{"formula": "MnNiAl2", "sg": "P4/mmm", "xc": "HSE12", "net magnetization [μ_B/atom]": 0.97, "experiment": "Ni0.5Mn0.5Al (alloy, Pm-3m): saturation moment per atom = 0.385 μB (4 K, vibrating sample magnetometry)"}
{"formula": "ZrMoCN", "sg": "R3m", "case": "at 12 GPa", "xc": "WC", "DOS near E_F (about ±0.2 eV) [states/eV per atom]": 0.358, "Fermi velocity averaged over the Fermi surface [10⁵ m/s]": 5.181}
{"formula": "C18H15IF3NO", "sg": "P1", "xc": "HSE06+D3(BJ)", "remark": "doubtful", "CBM effective mass [m0]": 2.12}
{"formula": "C12H10Br2ZnN2O4", "sg": "P-1", "xc": "r2SCAN+D3(BJ)", "hole effective mass m_h* harmonically averaged over directions [m0]": 0.988}
{"formula": "1T-TiTe2", "sg": "P-3m1", "xc": "rev-vdW-DF2", "elastic constant C13 [GPa]": 18.21, "elastic constant C33 [GPa]": 47.28, "elastic constant C44 [GPa]": 20.14, "ν_VRH": 0.231}
{"formula": "Al2B4As3PSb2", "sg": "Cm", "case": "-1.5% uniaxial strain along [010]", "xc": "PET-OMat-S (machine-learned potential)", "V/N [Å³ per atom]": 18.1}
{"formula": "La2NiSb", "sg": "Pnma", "case": "-1% uniaxial strain along [001]", "xc": "r²SCAN", "longest La bond length in the first coordination shell [Å]": 3.003, "average transverse strain [%]": 0.288}
{"formula": "NaLaIn2Cl6", "sg": "R3", "xc": "AM05", "ΔE_f [eV atom⁻¹]": -1.66}
{"formula": "VSn3S8", "sg": "P3m1", "xc": "r2SCAN+D3(BJ)", "DOS near E_F (about ±0.4 eV) [states/eV per atom]": 0.231, "spin polarization P close to the Fermi level [%]": 86.63, "largest single-site spin moment (m_max) [μ_B]": 1.399}
{"formula": "Mg2Y6N", "sg": "Fm-3m", "xc": "rMS-RPBEl", "ΔE_f [eV atom⁻¹]": -0.37}
{"formula": "InZnI3", "sg": "C2/m", "xc": "TM", "calculated direct band gap [eV]": 2.700}
{"formula": "Ni6BBi2", "sg": "Fm-3m", "case": "-0.5% uniaxial strain along [110]", "xc": "r²SCAN", "V/N [Å³ per atom]": 13.0}